Simulation summary

YPd<sub>8</sub>In<sub>2</sub> (C2/m); DFT-r2SCAN; plasma energy ħω_p 3.99 eV; RMS Fermi velocity 4.99 ×10⁵ m/s; product of resistivity and mean free path 16.9 ×10⁻¹⁶ Ω m²; minimum unscreened plasma frequency 3.65 eV; maximum plasma frequency 4.22 eV; resistivity scaling figure of merit ρλ for the best axis 15.3 ×10⁻¹⁶ Ω m²
FeNi<sub>3</sub> (Pmmn); DFT-r2SCAN; cell volume per atom 10.8 Å³ per atom [measured: FeNi3 (Pm-3m): volume 11.14 Å³/atom (diffraction)]
ScPd<sub>3</sub>Au<sub>3</sub> (R-3); DFT-r2SCAN; mean net atomic charge of Sc from Bader analysis 1.71 e; mean net atomic charge of Pd from Bader analysis -0.23 e; mean net atomic charge of Au from Bader analysis -0.34 e
K2ZrTeO6 (Fm-3m); DFT-r2SCAN; CBM effective mass 0.42 m0